How well do first-principles methods describe M-Nb2O5?

Volume. Calculations give 14.12 Å³/atom with r2SCAN+rVV10, 14.1 Å³/atom with DFT (PBEsol), 14.21 Å³/atom with r2SCAN meta-GGA, 14.21 Å³/atom with r2SCAN+SOC, 14.86 Å³/atom with CHGNet 0.3.0 (machine-learned potential), 14.89 Å³/atom with PET-OMat-S (machine-learned potential) and 14.06 Å³/atom with HSE06 hybrid DFT. In the lab it is 14.29 Å³/atom (diffraction).

Lattice constant a. Calculations give 20.39 Å with HSE06 hybrid DFT and 20.46 Å with r2SCAN meta-GGA. Experiment gives 20.44 Å (M, X-ray powder diffraction).

Density. Calculations give 4.44 g/cm³ with r2SCAN meta-GGA, 4.486 g/cm³ with HSE06 hybrid DFT and 4.47 g/cm³ with r2SCAN+rVV10. Experiment gives 4.4 g/cm³ (M, X-ray density).

Lattice constant c. Calculations give 3.802 Å with r2SCAN meta-GGA and 3.786 Å with HSE06 hybrid DFT. Measurements give 3.832 Å (M, X-ray powder diffraction) and 3.84 Å (M, 298 K).